First-principles data

At the r2SCAN level, a neutral Ti-on-Co antisite (6-fold site) in Ti4Co7Ge6 (Im-3m) (34-atom cell) shows a density of states within about 0.4 eV of the Fermi level of 0.544 states/eV per atom.

According to PW91, a 2D slab of SnGeCr$_2$Te$_6$ has a largest spin moment on one atom of 3.434 μB.

According to revPBE, Cd2SeS (P4/mmm) has a calculated band gap of 0.0 eV.

According to r2SCAN, HfZr2AlC4 (Pmmm) has a density of states within about 0.4 eV of the Fermi level of 0.363 states/eV per atom.

At the r2SCAN level, SnGe$_7$ (P$\bar{4}$3m, cubic) shows a density of states within about 0.4 eV of the Fermi level of 0.039 states/eV per atom.

At the rVV10 level, sulfur at the phosphorus position in MoP (P3m1, trigonal) (1-in-18 replacement) (remark: doubtful: it includes the strain energy of another functional's geometry) shows a substitution energy of 0.4 eV.

According to HSEsol, a 2D slab of PtS$_2$ (P$\bar{3}$m1, trigonal) (1 layer thick) has an ionization energy of 7.1 eV.

According to PBEsol, D023 Al$_3$Zr has a lattice constant a of 3.987 Å and a lattice constant c of 17.19 Å. In experiments on it, a = 4.014, c = 17.315 Å (powder X-ray diffraction).

According to PBEsol, Ru$_2$TaTi (P4/mmm, tetragonal) has a lattice constant a of 3.063 Å, a lattice constant c of 6.292 Å, a density of 12.13 g/cm³, a mean distance to the nearest neighbour of 2.658 Å and a shortest distance between two atoms of 2.639 Å.

According to PBE, a zincblende GaP(110) slab (F$\bar{4}$3m, cubic) (15.6 Å thick film) has an electron affinity of 4.1 eV. As measured, it has an electron affinity of 3.74 eV ((110) face, photoemission ionisation energy less the band gap).

At the PBEsol level, a GaIn$_3$N$_4$(11$\bar{2}$0) slab (R3m, rhombohedral) (8.6 Å thick film) shows an ionization energy of 5.2 eV.

At the PBE level, AlIn$_2$As$_3$ (Cm, monoclinic) shows a lattice constant a of 7.383 Å, a lattice constant b of 12.78 Å and a lattice constant c of 4.263 Å.

At the PBE0@PBE level, an YLaO$_3$(11$\bar{2}$0) slab (P3m1, trigonal) (7.6 Å thick film) shows a calculated band gap of 5.0 eV.

At the PBEsol+D3 level, a sheet of BiSbSeTe2 (R3m) (2 layers) (remark: doubtful) shows an electron affinity of 4.7 eV.

According to WC, zinc at the aluminum position in AlGaAg$_2$O$_4$ (P$\bar{3}$m1, trigonal) (1-in-4 replacement) has a net spin moment of the cell of 0.954 μB and a largest spin moment on one atom of 0.071 μB.

At the LDA level, Sn substituting for Ga in In3GaBr3 (Pm-3m) (1 in 4) shows a substitution energy of -0.6 eV.

At the revTPSS level, a neutral nitrogen vacancy in Ta$_3$CN$_2$ (R32, rhombohedral) (24-atom supercell, referenced to the pure elements) (remark: doubtful: it includes the strain energy of another functional's geometry) shows a formation energy of 3.9 eV.

At the PBE level, a GaInS$_3$(11$\bar{2}$0) slab (R3c, rhombohedral) (6.4 Å thick film) (remark: doubtful: it includes the strain energy of another functional's geometry) shows a surface energy of 0.3 J/m².

According to PBEsol, a TiSi(010) slab (Cmmm, orthorhombic) (8.2 Å thick film) has a work function of 3.7 eV.

At the RPBE level, the (110) surface of stishovite (SiO$_2$) (P4$_2$/mnm, tetragonal) (12.0 Å thick film) shows a calculated smallest direct gap of 3.825 eV. As measured, bulk SiO2 (P42/mnm) has an optical gap of 8.75 eV (single crystal, 290 K, optical absorption threshold).

At the PBEsol level, a TiSiC$_2$(11$\bar{2}$0) slab (P3m1, trigonal) (4.9 Å thick film) shows an ionization energy of 4.3 eV.

According to PBEsol, Ti$_3$Ca$_2$O$_8$ (C2/m, monoclinic) has a formation energy of -3.2 eV per atom.

According to EAM (force field), Au$_2$Pd$_2$Pt$_3$Ni (Fmm2, orthorhombic) has a volume of 15 Å³ per atom.

According to HSE06@PBE, FeSi-type RuSi (P213) (remark: doubtful: the k-points may have missed a band edge, or a crossing of bands) has a calculated widest gap near the Fermi level of 0.813 eV and a calculated gap between filled and empty levels of 0.813 eV. In experiments on RuSi (P213), the band gap is 0.31 eV (activated resistivity).

According to r2SCAN, a 2D slab of WNbSe$_4$ (C2/m, monoclinic) (2-layer) has a calculated band gap of 0.0 eV.

According to PBEsol, a tetragonal MoSi$_2$(001) slab (7.8 Å thick film) has a work function of 4.5 eV. When MoSi2 (I4/mmm) is measured, the work function is 4.73 eV.

According to PBE, a neutral boron interstitial defect in Al$_4$CuIr (I422, tetragonal) (24-atom supercell, referenced to the pure elements) has a formation energy of 0.8 eV.

At the HSE06 level, a GaInPSb(11$\bar{2}$0) slab (P3m1, trigonal) (8.4 Å thick film) shows a calculated band gap of 1.7 eV.

At the HSE06@PBE level, ZnMg$_4$O$_5$ (Immm, orthorhombic) shows a calculated smallest direct gap of 5.457 eV.

According to PBE, the (001) surface of rock-salt NaBr (Fm-3m) (9.1 Å film) has a surface energy of 0.1 J/m². Measurements on the (001) surface of NaBr (Fm-3m) find a surface energy of 0.178 J/m² ((001) face, extrapolated to 0 K, cleavage or contact angle).

According to EAM (force field), Ni$_3$Co$_3$Fe$_2$ (P$\bar{4}$m2, tetragonal) has a shear modulus (Hill average) of 60.31 GPa, a Young's modulus (Hill average) of 160.7 GPa, an elastic constant C11 of 193.2 GPa, an elastic constant C12 of 143.7 GPa, an elastic constant C13 of 143.1 GPa and an elastic constant C33 of 193.0 GPa.

At the r2SCAN+rVV10 level, CaTiO3 (R-3) (remark: doubtful) shows an electron effective mass of 2.83 electron masses.